Calculated properties

Crystal; Symmetry; Theory; V/N [Å³ per atom]; experiment
La₁₅Pt₄₄B₁₆; P4, no. 75; r2SCAN; 17; -
Y3SnC; Pm-3m; r2SCAN+rVV10; 23; -
BaLaZr3Os2SnS; P4/nmm; r2SCAN; 25; -
NiPt₄Cu; P3m1, no. 156; r2SCAN; 14; -
K₂AgP; Cmcm, no. 63; r2SCAN+rVV10; 27; volume 28.14 Å³/atom (diffraction)
hexagonal UPt₃; -; r2SCAN; 18; volume 17.62 Å³/atom (diffraction)
Zr₄Ru₇Si₂Sb₂; Cmm2, no. 35; PBEsol; 16; -
Zn14InGa3O20; P2/m; r2SCAN; 12; -
Th₆Pd₁₆Al₇; Fm3̄m, no. 225; r2SCAN; 18; -
RbZnAlF₆; Imma, no. 74; r2SCAN+rVV10; 14; -
KV₂O₅; P2₁/c, no. 14; r2SCAN; 16; -
AlSn₂I₃Cl₄; P3̄, no. 147; HSE06+D3; 35; -
La₂InAsN₂; P6₃mc, no. 186; HSE06; 22; -
NaCl-type PaAs; -; PBEsol; 23; -
CaCu₂SiS₄; I4̄2m, no. 121; r2SCAN; 20; -
CoCr3Cl12; R-3; r2SCAN+U+rVV10; 22; -
PrOs₂B₂; Fddd, no. 70; r2SCAN; 15; -
Mg13Cd7Zn14GeSe35; P1; HSEsol; 25; -
LiSn2O3(OH)3; Pnma; r2SCAN+rVV10; 9; -
ordered Ga₀.₁₂₅Al₀.₈₇₅Sb; P3m1, no. 156; r2SCAN; 29; -
Mg₃Ga₂Te₄O₁₈; R32, no. 155; r2SCAN; 11; -
Tl3GeS3; C2/m; vdW-DF3-opt2; 34; -
IrPO4; Cmcm; r2SCAN; 11; -
orthorhombic-I hafnium(IV) oxide; Pbca, no. 61; r2SCAN; 11; volume 11.04 Å³/atom (diffraction)